Simulation summary

crystal; space group; system; expt.; method; remark; largest spin moment on one atom [μB]
NiSiO₃(0 0 1) surface; C2/c; 9.7-Å-thick slab; -; r²SCAN; -; 1.698
Y₆MoO₁₂; R3̄; Ti_Y defect, 1 out of 12; -; GGA-PBEsol; doubtful: differences from other cells or methods may come from unequal k-meshes, smearings or other settings; 0.323
MnS; I-4m2; -; MnS (α, Fm-3m): ordered moment = 5 μB (for Mn, 4.2 K); r²SCAN; -; 4.146
scheelite-type LuVO₄; I4₁/a; La_V defect, 12.5% La doping; -; r²SCAN; doubtful: the cell's symmetry or starting geometry may have kept it from a lower structure; 0.341
NaBaGaF6; P312; neutral H interstitial, 27-atom cell; -; r²SCAN; doubtful: two programs disagree under PBEsol; 0.832
monoclinic InVO₄; C2/m; Ge_O defect (site 4 of 5), 1 out of 16; -; r²SCAN; doubtful: two programs disagree under PBEsol; 0.756
Tl₂MnSnCl₆(112̄0) surface; R3̄; 11.1-Å-thick slab; -; r²SCAN; "not the ground state; doubtful: the result may have an error that comes from the set-up or the analysis"; 4.504
Cu₃Nb₂O₈; P1̄; -; ordered moment = 0.89 μB (for Cu, the larger of two copper sites' moments, at 1.6 K, by neutron diffraction, on a powder); BEEF-vdW; not the ground state; 0.591
TlCrBF₆; P1; -; -; LDA+U; -; 3.753
CuMoO₄; Cmcm; -; -; r²SCAN; -; 0.709
FePtTe₄; P2/m; -; -; HSE06; -; 1.600
Nb₃Mo₂Ru; -; (010) surface slab, approximately 14 Å thick, {110} in cubic notation, with cobalt replacing the outermost ruthenium; -; r²SCAN; doubtful; 1.438
KUF6; R-3; (11-20) surface, 7.7 Å film; -; HISS; -; 0.846
wurtz-stannite Cu₂MnSiS₄; -; -; ordered moment = 4.1 μB (for Mn, 2 K, neutron powder diffraction); r²SCAN; -; 4.320
Y2Co2In; P4/mbm; -; -; GGA-PBEsol; doubtful; 0.457
Ba₂TbSbO₆(1 1 0) surface; Fm3̄m; 8.9-Å-thick slab; -; HSE06; -; 5.874
SiN₂; Pa3̄; B_N defect, 1 out of 16; -; r²SCAN; doubtful: two programs disagree under PBEsol; 0.536
AgCuF₆; R3̄; -; -; HSE06; -; 1.256
MgCoO₃(0001) surface; R3̄; 9.0-Å-thick slab; -; r2SCAN+rVV10; -; 0.688
Cu₄MnTe₄; I4̄2m; -; -; HSE06; -; 4.241
Sc3VO6; R-3; -; -; r²SCAN; -; 1.628
KMnF₃; -; (100) surface slab, around 9 angstroms thick, outermost fluorine swapped out for hydrogen; -; LDA; -; 4.575
K₂PuCl₆; C2/m; -; -; GGA-PBEsol; -; 4.278
VTaO₄(0 0 1) surface; P2₁/c; 10.0-Å-thick slab; -; HSE06; -; 1.658